Q: What does r²SCAN give for trigonal Th4Si3Te2 (#164)?
A: The mean atomic volume is 27.4 Å³ per atom.

Task: estimate the PBE result for cubic LiThCu4 (#216).
Answer: ΔE_f -0.15 eV/atom

Task: estimate the r²SCAN result for antiperovskite Sc3AlC.
Answer: mean absorption cross section per unit volume of a small sphere in water at wavelengths from 400 to 700 nm 10.1 μm² per μm³

Task: estimate the PBEsol with the coupling to phonons result for rhombohedral LaThSb2 (#166).
Answer: γ 5.64 mJ/(mol K²)

Q: What does PBEsol give for TaTc (Pm-3m)?
A: The electrical resistivity of a square nanowire 8 nm wide at 300 K (with SOC) is 20.1 μΩ-cm.

Q: What does phonons alone in r2SCAN, at 300 K give for tetragonal CaThB4C4 (#83)?
A: The electronic mean free path ℓ at T = 300 K calculated with r²SCAN is 6.9 nm.

Task: estimate the r²SCAN result for YTa2O6 (Pmn21).
Answer: density 7.83 g/cm³, decomposition energy (negative if stable) 127 meV per atom, crystal binding energy relative to isolated atoms 7.33 eV/atom and density of states at the Fermi level 0.22 per eV per atom

Task: estimate the r²SCAN result for Zr3N (P63/mmc).
Answer: calculated energy band gap 0.00 eV

Task: estimate the r2SCAN+rVV10 result for tetragonal Sn4O(PO4)2 (#82).
Answer: mean atomic volume 16.1 Å³ per atom

Task: estimate the HSE06 with spin-orbit coupling result for LiAlTe2 (P3m1).
Answer: fraction of the CBM spin texture along a single axis (HSE06) 50 %, conduction-band-edge spin splitting calculated with HSE06 9 meV, HSE06+SOC band gap 0.77 eV, HSE06 spin splitting at the valence band maximum 0.000 meV, Rashba parameter at the conduction band minimum (HSE06) 0.50 eV Å and HSE06 valence-band-edge Rashba constant 0.00 eV Å

Task: estimate the PBEsol result for the (110) face of orthorhombic WNiIr2 (#63) (without spin polarization).
Answer: WF 5.19 eV

Task: estimate the r2SCAN+D4 result for monoclinic LaAsS (#11).
Answer: net magnetic moment μ 0.00 μ_B/atom

Task: estimate the r2SCAN, for the best-conducting or the mean polarisation result for orthorhombic MgCuAl (#62) (wavelength: 633, thickness: 10).
Answer: energy of the lowest-lying plasmon mode for the most conducting or the mean polarization 14.39 eV

Task: estimate the r2SCAN+rVV10 result for orthorhombic CoSCl (#59).
Answer: net magnetic moment μ 0.00 μ_B/atom

Task: estimate the r2SCAN, for one domain at 0 K result for orthorhombic BaMg2Se2S (#36).
Answer: unsigned longitudinal piezoelectric modulus d in the c direction 43.8 pC/N

Q: What does r2SCAN+rVV10 give for triclinic Si3Cl4F4 (#1)?
A: The calculated Kane parameter E_p for the transition across the lowest direct bandgap is 2.05 eV.

Task: estimate the r²SCAN result for CdAlCl4 (P-3).
Answer: net magnetic moment μ 0.00 μ_B/atom

Q: What does r²SCAN give for CaYAl4 (F-43m)?
A: The total solar absorptance of a smooth, flat surface is 39 %, the −ε_1/ε_2 at 633 nm is 0.00, the reflectivity at 633 nm is 56 %, the T_vis (daylight, 10 nm thick film) is 15 %, the reflectance difference between polarizations at 633 nm is 0 points and the second-highest principal plasma energy divided by the highest is 1.

Q: What does r²SCAN give for monoclinic Sn(NH3)2Br2 (#5)?
A: The ΔE_f is -0.53 eV/atom.

Task: estimate the derived from HSE06 and from r2SCAN's bands fitted to HSE06's (with spin-orbit coupling) result for orthorhombic CsCuO2 (#63).
Answer: calculated SOC-corrected band gap 3.06 eV

Task: estimate the r²SCAN result for rhombohedral Ba2BiSbO6.
Answer: optical permittivity ε_opt 4.90, lowest optical phonon frequency at Γ 25 cm⁻¹ and highest optical phonon frequency for q → 0 including the nonanalytic term 684 cm⁻¹

Task: estimate the r2SCAN+rVV10 result for rhombohedral Tl2SnSeS (#160).
Answer: mean atomic volume 28.4 Å³ per atom

Task: estimate the r2SCAN+rVV10, from the Fermi surface result for monoclinic Y3ThIrBr5 (#8).
Answer: ⟨ω_p⟩ 1.37 eV

Q: What does HSE06 with spin-orbit coupling give for trigonal CsAgPbF6 (#149)?
A: The conduction-band-edge spin splitting calculated with HSE06 is 0.000 meV, the HSE06+SOC band gap is 2.99 eV, the HSE06 spin splitting at the valence band maximum is 8 meV, the Rashba parameter at the conduction band minimum (HSE06) is 0.00 eV Å, the E_g^dir − E_g (HSE06+SOC) is 0.01 eV and the valley splitting at the valence band maximum (HSE06) is 8 meV.

Q: What does r2SCAN+rVV10 give for In2ZrBr6 (R-3)?
A: The ΔE_f is -1.24 eV/atom.

Q: What does r2SCAN+rVV10 give for monoclinic Hg2BOF3 (#6)?
A: The net magnetic moment μ is 0.00 μ_B/atom.

Q: What does r²SCAN give for rhombohedral Ni4Sn3P9 (#146)?
A: The √⟨v_F²⟩ is 1.99 10⁵ m/s.

Task: estimate the r²SCAN result for monoclinic CaNbO3(OH) (#4).
Answer: optical dielectric constant calculated with r2SCAN 4.11

Task: estimate the r2SCAN+rVV10 result for AgPF6 (R-3).
Answer: net magnetic moment μ 0.00 μ_B/atom

Task: estimate the a calculation of effective masses (r2SCAN on HSE06's structure, without spin-orbit coupling) result for tetragonal dibarium titanate (#139).
Answer: effective hole mass m_h* along the direction of largest mass 1.86 mₑ, splitting between the top two valence bands at the VBM 0.70 eV, minimum interband spacing to the next-higher band over near-edge electron states 0.86 eV and smallest energy separation to the next band among states near the valence band maximum 0.40 eV

Task: estimate the r²SCAN result for Ca2Ni2GaC (Immm).
Answer: ΔE_f -0.37 eV/atom

As measured, Cu2ZnSnS4 (I-4) has a formation enthalpy of -467.6 kJ/mol.
Task: estimate the r²SCAN result for stannite copper zinc tin sulphide.
Answer: ΔE_f -0.57 eV/atom